| crystal | symmetry | case | experimental value | method | volume [Å³/atom] |
|---|---|---|---|---|---|
| C13H11Br2N2Sb | Cm, #8 | -0.8% equibiaxial strain in (001) | unstrained C13H11Br2N2Sb (Cm): volume = 12.23 Å³/atom (120 K, diffraction) | GGA-PBEsol | 13.1 |